DFT results

monoclinic AlCrO4H2 (Pm), temperature: 300, grain: 20 by Boltzmann equation in r2SCAN+U → r2SCAN+U BTE mode-averaged phonon linewidth normalized by frequency at 300 K 0.57 %, proportion of κ_lat due to intermode phonon tunnelling at 300 K (Boltzmann transport, r²SCAN+U) 0.61 %
orthorhombic AlZn6Cu6 (Fmm2) by DFT (r2SCAN) → degree of current spin polarization (negative when minority-spin dominated) 0.00 %, minimum plasma energy ħω_p over all directions 5.34 eV, largest principal plasma frequency 5.40 eV, resistivity–mean free path product 17.7 10⁻¹⁶ Ω m², best-axis ρλ product 17.5 10⁻¹⁶ Ω m², ρλ along the worst axis 18.0 10⁻¹⁶ Ω m²
(1 1 -1) monoclinic Zn2Cu4Sr surface (P21/c) by DFT (r2SCAN) → γ_surf 0.96 J m⁻²
hexagonal HfMg2N2 (P63mc), spin-orbit: if heavy by the bands' velocities (r2SCAN, with PBEsol's spin-orbit correction) → unscreened plasma frequency (r2SCAN, spin-orbit corrected where applicable) 3.32 eV
cubic Pb3CaTeS3 (Pm-3m) by DFT (r2SCAN) → shear modulus 31 GPa, Young's modulus of elasticity 77 GPa
LiIn2AsS2 (I-4m2) by hybrid DFT (HSE06) → magnetic moment per atom 0.00 μ_B/atom
MgAgSb (I-4c2) by DFT (r2SCAN) → density 6.27 g/cm3, formation energy ΔE_cp relative to the most competing phases 23 meV atom⁻¹, E_coh 2.64 eV per atom
orthorhombic Ca3GeO (Pnma) by DFT (r2SCAN) (remark: without LO-TO splitting) → ω_max(Γ) 429 cm⁻¹
rhombohedral Al4NiSrSi2 (R-3m), spin-orbit: if heavy by DFT (r2SCAN) → electrical resistivity of a square nanowire 8 nm wide at 300 K (r2SCAN, with any SOC correction) 37.2 μΩ·cm
cubic ZnPdAs (F-43m) by DFT (r2SCAN) → logarithmic average phonon frequency ω_log in r2SCAN 4.5 meV, λ_L (clean limit, r2SCAN) 50 nm, clean-limit coherence length (r2SCAN) 58 nm, relative spread of the superconducting gap Δ_k across the Fermi surface in r2SCAN 17 %, λ⟨ω²⟩ (r2SCAN) 123 meV²
TiTaWRe (F-43m) by DFT (r2SCAN) → density 15.61 g/cm3, formation energy ΔE_cp relative to the most competing phases 73 meV atom⁻¹, E_coh 7.28 eV per atom, density of states at the Fermi energy 0.83 per eV per atom
Ti2Nb4O (C2/m), spin-orbit: if heavy by r2SCAN with the coupling to phonons → electronic heat capacity coefficient calculated with r2SCAN, after any correction for spin-orbit interaction 35.77 mJ/(mol K²)
tetragonal Zn2HgAu2 (I4/mmm) by r2SCAN+rVV10 → density 14.23 g/cm3, formation energy ΔE_cp relative to the most competing phases 86 meV atom⁻¹, E_coh 2.44 eV per atom, density of states at the Fermi energy 0.30 per eV per atom
rhombohedral Ti2GaLiO6 (R3) by DFT (r2SCAN) → E_form -2.85 eV per atom
cubic AuNa (Fm-3m) by DFT (r2SCAN) → cell volume per atom 25.9 A^3/atom
hexagonal Re4TiN3 (P63/mmc) by DFT (r2SCAN) → shear modulus 212 GPa, Young's modulus of elasticity 538 GPa
As2Te2Se (P21/c), temperature: 300 by Boltzmann equation in r2SCAN+rVV10 → lattice thermal conductivity (κ_xx + κ_yy + κ_zz)/3 at 300 K (r2SCAN, BTE) 1.06 W/m·K, κ_lat along the lowest-conductivity axis (T = 300 K, BTE, r²SCAN) 0.38 W/m·K, κ_ph anisotropy ratio (max/min, 300 K, r2SCAN-BTE) 4.65, ⟨Γ/ω⟩ (phonon BTE, r2SCAN, 300 K) 1.64 %, wave-like tunneling fraction of the lattice thermal conductivity at 300 K from the Boltzmann transport equation with r2SCAN 7.75 %
monoclinic Au5PdK4 (C2/m) by DFT (r2SCAN) → density 7.77 g/cm3, formation energy ΔE_cp relative to the most competing phases 20 meV atom⁻¹, E_coh 2.78 eV per atom, density of states at the Fermi energy 0.19 per eV per atom
orthorhombic Sn2BaO5 (Pbam), wavelength: 266, thickness: 1000, diameter: 30, bias: 2, gap: HSE06, bands: semilocal by a photodiode's simulation (drift-diffusion, with HSE06's gap and AMSET on r2SCAN's bands) → bandwidth (BW) as a photodiode 17.56 GHz, QE (λ = 266 nm) 100 %, η × f_3dB 17.56 GHz, saturation photocurrent density 1902.3 A/cm²
orthorhombic CoTiB4 (Pbam) by DFT (r2SCAN) → E_form -0.53 eV per atom
orthorhombic RhAuAg2S4 (Pbam) by hybrid DFT (HSE06) → magnetic moment per atom 0.00 μ_B/atom
YGa (Cmcm) by DFT (r2SCAN) → E_form -0.76 eV per atom [experimental value: formation enthalpy = -140 kJ/mol, or -0.74 eV/atom (powder, high-temperature direct synthesis calorimetry)]
rhombohedral Ag3YSe3 (R-3) by HSEsol → calculated minimum direct band gap 1.55 eV, density 6.72 g/cm3, formation energy ΔE_cp relative to the most competing phases 12 meV atom⁻¹
hexagonal NaI (P63/mmc) by DFT (r2SCAN) → E_form -1.43 eV per atom [experimental value: NaI (Fm-3m): formation enthalpy = -287.8 kJ/mol (298 K)]
MnP-type PtGe by isotropic Eliashberg theory in r2SCAN → T_c obtained from the isotropic Eliashberg equations with the r²SCAN functional 0.0 K [experimental value: superconducting temperature = 0.4 K (B31)]
orthorhombic NOBF4 (Pnma) by r2SCAN+rVV10 → density 2.44 g/cm3, formation energy ΔE_cp relative to the most competing phases -76 meV atom⁻¹, E_coh 4.57 eV per atom [experimental value: density = 2.185 g/cm³ (rhombic, 298 K)]
orthorhombic Sn3Sc2TeO12 (Cmmm) by DFT (r2SCAN) → density 5.90 g/cm3, formation energy ΔE_cp relative to the most competing phases 24 meV atom⁻¹, E_coh 5.27 eV per atom
tetragonal Pd4Rh4Ge (I4/mmm) by DFT (r2SCAN) → E_form -0.05 eV per atom
orthorhombic HfSr2O4 (Pbca) by PBE0 → E_g (PBE0) 6.41 eV
cubic NF3 (Pa-3) by r2SCAN+rVV10 → calculated band gap 7.47 eV
cubic Sb2O3 (Fd-3m) by DFT (r2SCAN) → cell volume per atom 18.0 A^3/atom [experimental value: volume = 17.10 Å³/atom (diffraction)]
(0 0 1) tetragonal GeSi11C12 surface (P-4m2) by DFT (r2SCAN) (remark: may be polar) → γ_surf 2.54 J m⁻²